Calculated properties

Tl$_{2}$AlH$_{5}$ (P4/mmm, No. 123) by DFT (PBEsol) (remark: doubtful) → hole mass (harmonic mean over directions) 0.323 m_e
ordered HgAs$_{1.5}$P$_{0.5}$ (Pc, No. 7) by r2SCAN meta-GGA (remark: doubtful) → static dielectric constant 19.3
Fe$_{2}$O$_{5}$ (C2/m, No. 12) by HSE06 hybrid DFT (remark: not the ground state; doubtful) → formation energy -0.58 eV/atom
LiBSiS4 (I-4) by HLE16 → mean electron effective mass 0.84 m_e
Cs$_{2}$FeGeTe$_{4}$ (I$\bar{4}$2m, No. 121) by PET-OMat-S (machine-learned potential) → elastic constant C44 6.25 GPa, highest zone-centre vibration of the computed cell 246.9 cm⁻¹, Poisson's ratio (Hill average) 0.188, longitudinal speed of sound in a polycrystal 2.430 km/s, transverse speed of sound in a polycrystal 1.507 km/s, elastic Debye temperature 145.2 K
Tl$_{2}$Au$_{2}$Se$_{3}$S (Amm2, No. 38), uniaxially strained by +2.4% along [010] by r2SCAN meta-GGA → volume 27.5 Å³/atom
CuGeBiTe (R3m) by HSE06 hybrid DFT → volume 28.8 Å³/atom
Cs$_{2}$Rb$_{2}$Au$_{2}$AsP (Pm, No. 6) by r2SCAN meta-GGA → mean distance from P to its 2 nearest neighbours 2.389 Å, mean distance from As to its 2 nearest neighbours 2.513 Å
LaGaSe2 (P21) by DFT (PBEsol) → lowest optical phonon at the zone centre (negative if imaginary) 20.92 cm⁻¹
SrMgAg (P4/nmm) by r²SCAN+SOC → formation energy -0.22 eV/atom
Cd2SnSiAs4 (I-4) by DFT (PBEsol) (remark: doubtful: the gap is so narrow that the bands may be crossed or inverted) → calculated band gap 0.09 eV
Tl$_{2}$CdF$_{4}$ (I4/mmm, No. 139), in the Tl$_{2}$ZnF$_{4}$ lattice by DFT (PBEsol) → calculated band gap 2.96 eV
Ni2B (I4/mcm), at 8 GPa by r2SCAN meta-GGA → volume 8.3 Å³/atom; vs measured: Ni2B (I4/mcm) at ambient pressure: volume 8.82 Å³/atom (diffraction)
In$_{5}$P$_{2}$AsN$_{2}$ (R3m, No. 160) by HSE06 hybrid DFT → formation energy 0.03 eV/atom
Zn$_{3}$CdAs$_{4}$O$_{14}$ (P1, No. 1) by HSE06 hybrid DFT → calculated band gap 4.09 eV
In$_{3}$AlP$_{3}$As (R3m, No. 160) by SevenNet-0 (machine-learned potential) → lowest optical phonon at the zone centre (negative if imaginary) 35.41 cm⁻¹
SrBi$_{2}$HfO$_{6}$ (R3, No. 146), under 9 GPa by DFT-LDA → calculated smallest direct gap 3.095 eV
LiRuP$_{2}$O$_{6}$ (R3, No. 146) by r2SCAN meta-GGA → lowest optical phonon at the zone centre (negative if imaginary) -76.17 cm⁻¹
CrB-type NbB by DFT (PBEsol) → formation energy -0.85 eV/atom
In$_{2}$Te (R$\bar{3}$m, No. 166) by HSE06 hybrid DFT → volume 32.1 Å³/atom
Li$_{2}$SnSe$_{3}$ (Imm2, No. 44) by SG4 → mean electron effective mass 0.23 m_e
ordered WSe$_{1.25}$Te$_{0.75}$ (P3m1, No. 156), uniaxially strained by +2% along [1$\bar{1}$00] by r²SCAN+rVV10 (remark: without LO-TO splitting) → highest zone-center phonon frequency 297 cm-1
Nb$_{5}$Zn (P$\bar{6}$2m, No. 189) by rVV10 → density of states within about 0.2 eV of the Fermi level 1.288 states/eV per atom
In$_{5}$AlAs$_{3}$Bi$_{3}$ (P3m1, No. 156), uniaxially strained by -2% along [11$\bar{2}$0] by DFT (PBEsol) → volume 31.6 Å³/atom